First-principles data

With SevenNet-0 (machine-learned potential), we obtain for SnGe₇ in P3m1 (-1.5% (0001) biaxial strain) a volume of 25.0 Å³ per atom.
With MACE-MPA-0+D3(BJ) (machine-learned potential), we obtain for Cd2HgZn3Te6 in P3m1 a compression modulus of 46 GPa.
Calculations on Mg3CdF8 in Pmmm (on the lattice of Mg3ZnF8) with PBEsol (remark: without LO-TO splitting) yield a maximum zone-center phonon frequency (no LO-TO splitting) of 703 cm^-1.
With HSE06, we obtain for Mo₄SSeTe₆ in P3m1 (+0.8% (0001) biaxial strain) a theoretical smallest direct gap of 0.533 eV.
With PBE, we obtain for Y₂S₂Te in I4₁md a hole effective mass (harmonic mean over directions) of 1.675 m_e.
With rSCAN, we obtain for LiPt6Pd in P4/mmm (remark: doubtful: it includes the strain energy of another functional's geometry) a ΔHf of -0.23 eV/atom.
Calculations on AlNbO₄ in P2/c with PBEsol (remark: without LO-TO splitting) yield a maximum zone-center phonon frequency (no LO-TO splitting) of 831 cm^-1.
Calculations on Sb₂Se₃ in Pnma with PET-OMAD-S+D3(BJ) (machine-learned potential) yield a volume of 24.6 Å³ per atom. When Sb2Se3 (Pnma) is measured, the volume is 26.92 Å³/atom (diffraction).
With HSE06@PBE, we obtain for Ba₂LaNbO₆ in C2/m a theoretical smallest direct gap of 5.137 eV.
Calculations on Ta2O5 in Cmmm with PBEsol yield a hole effective mass (harmonic mean over directions) of 2.162 m_e.
With LDA, we obtain for ZrSiO₄ in F-43m a volume of 22.9 Å³ per atom. In experiments on ZrSiO4 (I41/amd), the volume is 10.94 Å³/atom (diffraction).
Calculations on a two-dimensional crystal of Ga₄Se₃S (-1% in-plane biaxial strain) with PBEsol yield a conduction-band effective mass of 0.26 m_e.
Calculations on Sr3SnTi2O9 in P-3m1 with rigid-ion Morse (force field) (remark: without LO-TO splitting) yield a maximum zone-center phonon frequency (no LO-TO splitting) of 836 cm^-1.
With PBE, we obtain for SnGeSi₂O₈ in Immm a volume of 9.7 Å³ per atom.
With PBEsol, we obtain for Ru2P in P-62m a lattice parameter a of 5.977 Å, a unit-cell parameter c of 3.773 Å, a crystallographic density Dx of 9.949 g/cc and a mean nearest-neighbour distance of 2.270 Å. Experiment gives Ru2P (Pnma) a density of 9.855 g/cm³ (x-ray).
Calculations on HfZr₃O₈ in Pmmm (under 9 GPa) with r2SCAN (remark: doubtful) yield a hole effective mass (harmonic mean over directions) of 0.705 m_e.
With r2SCAN, we obtain for Ta₂NbVO₁₀ in Pm a ΔHf of -2.89 eV/atom.
With LDA, we obtain for beta-Zr₂N₂S (uniaxial strain ∥ [1-100]: +3%) (remark: without LO-TO splitting) a maximum zone-center phonon frequency (no LO-TO splitting) of 648 cm^-1.
With PBE, we obtain for RbKMnF₄ in I4mm (+1.5% (100) biaxial strain) a volume of 18.4 Å³ per atom.
Calculations on Ge₃Si₃N₈ in P-6 (+1.2% (0001) biaxial strain) with PET-OMat-S (machine-learned potential) yield a strain energy Es of 4.557 meV atom⁻¹ and a mean biaxial stress (tension positive) of 5.209 GPa.
With PBEsol, we obtain for a sheet of NbSTe (on the lattice of PtSTe) (remark: doubtful) an avg. NN distance at the Nb site (3 neighbors) of 2.478 Å.
With PBEsol, we obtain for AsRuO₃ in R3m (+0.8% (0001) biaxial strain) a volume of 12.8 Å³ per atom.
Calculations on WMo7N8 in Cm with PBE yield a density of states within about 0.4 eV of the Fermi energy of 0.402 states/eV per atom.
Calculations on MnFeGe2 in P21 (+1.6% uniaxial strain along [100], other dimensions held) with r2SCAN yield a magnetic moment per atom of 1.11 Bohr magnetons per atom.
With rSCAN, we obtain for ZrTi₃O₈ in Pm a theoretical smallest direct gap of 3.577 eV.
With RPBE, we obtain for Zr₂Sn₃S₅Se₅ in P3m1 (at the lattice parameters of Ti₂Sn₃S₅Se₅) a theoretical smallest direct gap of 0.872 eV.
With PBE+U, we obtain for RbCd₄VO₇ in P6₃mc a volume of 15.4 Å³ per atom.
With LDA, we obtain for ZrSi in Pnma (on the lattice of IrSi) a density of states within about 0.4 eV of the Fermi energy of 0.747 states/eV per atom.
Calculations on tetragonal PtS (+1.5% (001) biaxial strain) with GFN1-xTB (tight binding) (remark: doubtful: it relaxed to a cell whose proportions differ from the given one's by over 8%) yield a strain energy Es of 2.010 meV atom⁻¹ and a mean biaxial stress (tension positive) of 1.199 GPa.
Calculations on PdNiAg₂Sn₄ in P-3m1 with vdW-DF-C09 yield a ΔHf of -0.14 eV/atom.
Calculations on NaIO2F2 in Cmcm with PBEsol yield a volume of 15.7 Å³ per atom. Experiment gives NaIO2F2 (Cmcm) a volume of 15.43 Å³/atom (293 K, diffraction).
With LDA, we obtain for CuGaSe₂ in P-4m2 a volume of 21.0 Å³ per atom. As measured, CuGaSe2 (I-42d) has a volume of 21.76 Å³/atom (293 K, diffraction).